Formula & Symmetry & Method & Result & experiment \\
\hline
CuV$_{5}$O$_{12}$ & C2 & r²SCAN+U & computed least direct gap 0.24 eV & - \\
Mg2SnSiAs4 & I-4 & HSE06 & computed least direct gap 1.84 eV & - \\
LaCuOTe & P4/nmm & HSE06 & computed least direct gap 2.29 eV; computed band gap with spin-orbit coupling 2.06 eV; density 6.99 g/cm³; energy above competing phases -20 meV/atom & band gap = 2.3 eV (ZrCuSiAs type), band gap = 2.4 eV (powder, optical measurement) \\
SrAs2O6 & P-31m & PBEsol & computed least direct gap 3.91 eV & - \\
Hg$_{2}$CdTe$_{2}$S & Imm2 & HSE06 & computed least direct gap 0.43 eV & - \\
MnZrO$_{3}$ & R$\bar{3}$ & HSE06 & computed least direct gap 4.57 eV & - \\
Ge$_{2}$SiS$_{6}$ & Ibam & r²SCANh & computed least direct gap 2.92 eV; computed band gap with spin-orbit coupling 2.68 eV; density 2.82 g/cm³; energy above competing phases 56 meV/atom & - \\
Ag2CdSiS4 & Pc & HSE06 & computed least direct gap 2.67 eV & Ag2CdSiS4 (Pmn21): band gap = 2.56 eV (powder, diffuse reflectance) \\
trirutile-type NiTa$_{2}$O$_{6}$ & - & r²SCAN & computed least direct gap 2.78 eV & - \\
LaRhTeO$_{6}$ & P312 & HSE06 & computed least direct gap 4.15 eV & - \\
B2AsP & I-42d & HSE06 & computed least direct gap 2.05 eV & - \\
Zn$_{3}$CrO$_{6}$ & P$\bar{1}$ & HSE06 & computed least direct gap 2.48 eV & - \\